Q: What does rVV10 give for NaCl-type ytterbium telluride?
A: The elastic constant C33 is 106 GPa, the elastic constant C44 is 18.9 GPa and the elastic constant C66 is 18.9 GPa.

Q: What does revPBE give for perovskite potassium zinc fluoride (Pm-3m)?
A: The elastic constant C33 is 98.4 GPa, the elastic constant C44 is 31.0 GPa and the elastic constant C66 is 31.0 GPa.
Experiment gives KZnF3 (Pm-3m) a C44 of 38.1 GPa.

Q: What does MS2 give for potassium lead chloride (KPb₂Cl₅) (P2₁/c) (remark: it relaxed far from the starting structure)?
A: The elastic constant C33 is 38.5 GPa, the elastic constant C44 is 12.5 GPa and the elastic constant C66 is 14.5 GPa.

Task: estimate the revPBE+D3 result for barium hexaboride (BaB₆) (Pm-3m).
Answer: elastic constant C33 405 GPa, elastic constant C44 112 GPa and elastic constant C66 112 GPa

Q: What does vdW-DF3-opt2 give for CsCl-type CsBr (Pm-3m)?
A: The elastic constant C33 is 32.7 GPa, the elastic constant C44 is 10.5 GPa and the elastic constant C66 is 10.5 GPa.
Experimentally, CsBr (Pm-3m) has a C44 of 7.5 GPa (CsCl structure, single crystal, 298 K, adiabatic, ultrasonic).

Q: What does HSEsol give for bromellite (beryllium oxide)?
A: The elastic constant C33 is 512 GPa, the elastic constant C44 is 150 GPa and the elastic constant C66 is 169 GPa.
Experiment gives it a C33 of 491.6 GPa (single crystal, 300 K), a C44 of 152 GPa (wurtzite (bromellite)) and a C66 of 163 GPa (single crystal).

Q: What does B3LYP give for lanthanum phosphate (LaPO₄) (P2₁/c)?
A: The elastic constant C33 is 157 GPa, the elastic constant C44 is 46.3 GPa and the elastic constant C66 is 45.7 GPa.

Task: estimate the BEEF-vdW result for α-AgGaO2 (R-3m).
Answer: elastic constant C33 358 GPa, elastic constant C44 14.9 GPa and elastic constant C66 66.5 GPa

Task: estimate the r2SCAN+D3 result for ruthenium (Ru).
Answer: elastic constant C33 715 GPa, elastic constant C44 205 GPa and elastic constant C66 213 GPa
Experiment gives it a C33 of 624.2 GPa (hcp, single crystal, 298 K, adiabatic), a C44 of 180.6 GPa (hcp) and a C66 of 187.4 GPa (hexagonal, single crystal, 298 K).

Q: What does vdW-DF-cx give for α-strontium phosphate?
A: The elastic constant C33 is 204 GPa, the elastic constant C44 is 48.2 GPa and the elastic constant C66 is 48.0 GPa.

Task: estimate the vdW-DF2 result for potassium tantalate (KTaO₃) (Pm-3m).
Answer: elastic constant C33 385 GPa, elastic constant C44 96.0 GPa and elastic constant C66 96.0 GPa
When KTaO3 (Pm-3m) is measured, the C44 is 109 GPa (at room temperature).

Task: estimate the RPBE result for Fe4O5 (Cmcm).
Answer: elastic constant C33 200 GPa, elastic constant C44 52.3 GPa and elastic constant C66 50.9 GPa

Q: What does r2SCAN+D3 give for chromium gallium carbide (Cr₂GaC) (P6₃/mmc)?
A: The elastic constant C33 is 294 GPa, the elastic constant C44 is 107 GPa and the elastic constant C66 is 86.1 GPa.

Q: What does vdW-DF3-opt2 give for triclinic CuWO4 (P-1)?
A: The elastic constant C33 is 180 GPa, the elastic constant C44 is 71.0 GPa and the elastic constant C66 is 71.5 GPa.

Q: What does RPBE give for L12 ScAl3 (Pm-3m)?
A: The elastic constant C33 is 171 GPa, the elastic constant C44 is 66.3 GPa and the elastic constant C66 is 66.3 GPa.

Task: estimate the r2SCAN0 result for matlockite-type barium fluorochloride.
Answer: elastic constant C33 66.8 GPa, elastic constant C44 21.7 GPa and elastic constant C66 25.2 GPa
As measured, BaClF (P4/nmm) has a C33 of 65.6 GPa (sound velocities), a C44 of 20.4 GPa (sound velocities) and a C66 of 23.8 GPa (sound velocities).

Q: What does GGA-PBE give for antifluorite diberyllium boride?
A: The elastic constant C33 is 263 GPa, the elastic constant C44 is 135 GPa and the elastic constant C66 is 135 GPa.

Q: What does PBE0 give for Nb₂AlC MAX phase (P6₃/mmc)?
A: The elastic constant C33 is 327 GPa, the elastic constant C44 is 154 GPa and the elastic constant C66 is 125 GPa.

Task: estimate the AM05 result for C14 TiCr2 (P63/mmc).
Answer: elastic constant C33 312 GPa, elastic constant C44 62.1 GPa and elastic constant C66 94.5 GPa

Task: estimate the B3LYP result for orthorhombic zinc monoantimonide.
Answer: elastic constant C33 81.7 GPa, elastic constant C44 23.8 GPa and elastic constant C66 31.1 GPa

Q: What does r2SCAN+D4 give for delta-aluminum oxyhydroxide (Pmn2₁)?
A: The elastic constant C33 is 374 GPa, the elastic constant C44 is 178 GPa and the elastic constant C66 is 135 GPa.

Task: estimate the PBE0 result for B1 calcium selenide.
Answer: elastic constant C33 111 GPa, elastic constant C44 29.0 GPa and elastic constant C66 29.0 GPa

Task: estimate the PBE0 result for chromium(III) oxychloride (CrOCl) (Pmmn).
Answer: elastic constant C33 2.5 GPa, elastic constant C44 0.7 GPa and elastic constant C66 57.4 GPa

Task: estimate the HSE result for molybdenum (Mo).
Answer: elastic constant C33 541 GPa, elastic constant C44 123 GPa and elastic constant C66 123 GPa
Experimentally, it has a C44 of 109.2 GPa (bcc, 298 K).